Computed values

Sc2Ni6Ge in C2/m by r²SCAN => ΔE_f -0.5 eV atom⁻¹
Sc4RhPt2Pd in R-3m by r²SCAN => lattice parameter a 4.620 Å, cell length c 22.64 Å
InS in Pnnm by OFR2 => calculated width of the largest electronic gap close to E_F 1.524 eV, calculated highest occupied to lowest unoccupied eigenvalue gap 1.524 eV; vs experiment: band gap = 2.11 eV (orthorhombic, single crystal, 10 K, optical absorption)
hexagonal Al1 Cu1 Mg2(11-20) surface in P6_3/mmc, No. 194, 10.9 Å film by PET-OMat-S (machine-learned potential) => γ_surf 0.9 J/m²
triclinic Bi2 Sb4 Se4 Te5 in P1, No. 1 by HSE06+D3(BJ) => calculated width of the largest electronic gap close to E_F 0.356 eV, calculated highest occupied to lowest unoccupied eigenvalue gap 0.356 eV
Ga4BAs3Sb2 in R3m by GGA-PBEsol => atomic volume 23 Å3/atom
monoclinic Na2 O3 Pd1 in C2/m, No. 12 by MN12-SX => calculated width of the largest electronic gap close to E_F 3.337 eV, calculated highest occupied to lowest unoccupied eigenvalue gap 3.337 eV
cubic Cu4 Nb1 Pt1 in F-43m, No. 216 by GGA-PBEsol => atomic volume 13 Å3/atom
monoclinic S2 Sn1 Te2 Zr1 in Pm, No. 6 by DFT-LDA => DOS near E_F (about ±0.2 eV) 0.277 states/eV per atom
hexagonal Cr1 Ge1 Ta1(10-10) surface in P-62m, No. 189, 11.6 Å film by HSE => DOS near E_F (about ±0.2 eV) 0.301 states/eV per atom, electron spin polarization in an energy window around E_F -34.28 %, max. atomic spin moment m_s 3.010 μ_B
monoclinic Lu4 Na4 S3 Se5 in Cm, No. 8 by GGA-PBEsol => atomic volume 23 Å3/atom
rhombohedral As3 La8 Se5 in R-3m, No. 166, bromine incorporated on the selenium sublattice (Br_{Se}) (site 1 of 3), 1 in 10 by GGA-PBEsol => substitution energy 0.9 eV
monoclinic C1 N1 Se2 Y4 in P2/m, No. 10, boron incorporated on the nitrogen sublattice (B_{N}), 1 in 4 by r²SCAN => substitution energy 2.9 eV
ZrIn2Al in I4/mmm, (100) surface, 6.2 Å film by SCAN+rVV10 (remark: doubtful: it includes the strain energy of another functional's geometry) => γ_surf 1.5 J/m²
FeOBr in P2/c, neutral Br interstitial, 24-atom cell by rVV10 (remark: doubtful: the cell, or its vacuum, may be too small for this result) => maximum displacement of a host atom from its unrelaxed position 1.173 Å
cubic Cr4 Ir1 Mo1 in F-43m, No. 216 by vdW-DF-C09 => DOS near E_F (about ±0.4 eV) 0.969 states/eV per atom
orthorhombic Hf1 Si1 W1 in Pnma, No. 62, gold incorporated on the hafnium sublattice (Au_{Hf}), 1 in 8 by vdW-DF3-opt1 (remark: doubtful: it includes the strain energy of another functional's geometry) => substitution energy 2.9 eV
orthorhombic YPdAl(001) surface, 3.8 Å film by GGA-PBEsol => DOS near E_F (about ±0.2 eV) 0.840 states/eV per atom
Ca2Pt3InGa4 in C222, Zn substituting for Ga (site 1 of 3), 1 in 12 by optB88-vdW => DOS near E_F (about ±0.4 eV) 0.446 states/eV per atom
germanium monosulfide, 2D sheet by HSE => calculated width of the largest electronic gap close to E_F 3.269 eV, calculated highest occupied to lowest unoccupied eigenvalue gap 3.269 eV
monoclinic As1 Sb5 Y6 in C2/m, No. 12, neutral antisite yttrium on the antimony sublattice (Y_{Sb}) (site 2 of 3), 36-atom cell by HSE => DOS near E_F (about ±0.4 eV) 0.271 states/eV per atom
Ca2BiSb in R3m, (11-20) surface, 7.3 Å film by r2SCAN+SOC => electron affinity 3.7 eV
Sc3MnC3 in Cmcm, (001) surface, 11.7 Å film by r²SCAN => γ_surf 1.5 J/m²
orthorhombic Na3 O4 Pu1 in Fmmm, No. 69 by HISS => calculated width of the largest electronic gap close to E_F 3.748 eV, calculated highest occupied to lowest unoccupied eigenvalue gap 3.748 eV, max. atomic spin moment m_s 2.620 μ_B
cubic Al1 Cr2 Fe1(110) surface in F-43m, No. 216, 6.0 Å film by PBEsol+DMFT => max. long-lived d moment (PM state) 3.225 μ_B, largest instantaneous d-shell moment m_inst 3.551 μ_B
Nb4ZnAlC2 in P-6m2 by DFT-LDA => DOS near E_F (about ±0.4 eV) 0.445 states/eV per atom
monoclinic Al3 As5 Ga2 In1 P1 in Cm, No. 8 by WC+SOC => calculated energy gap 0.9 eV
Sr2HfBiO6 in P21/c, (010) surface, 11.9 Å film by r²SCAN => γ_surf 0.7 J/m²
tetragonal Ni2 Si2 Sr1 in I4/mmm, No. 139, neutral missing nickel atom (V_{Ni}), 25-atom cell, from the pure elements by HSE (remark: doubtful: it includes the strain energy of another functional's geometry) => defect formation energy 1.4 eV
tetragonal Hf3 Rh2 Zr1 in P4/mmm, No. 123 by GGA-PBEsol => incompressibility 149 GPa
Ba4GaO in Pmn21, (110) surface, 12.4 Å film by optB88-vdW => vacuum work function 1.1 eV
tetragonal Co1 Fe3 in P4/nmm, No. 129 by GGA-PBEsol => total magnetic moment per atom 2.3 μB/atom; vs experiment: Fe0.75Co0.25 (alloy, Im-3m): saturation moment per atom = 2.45 μB (magnetization)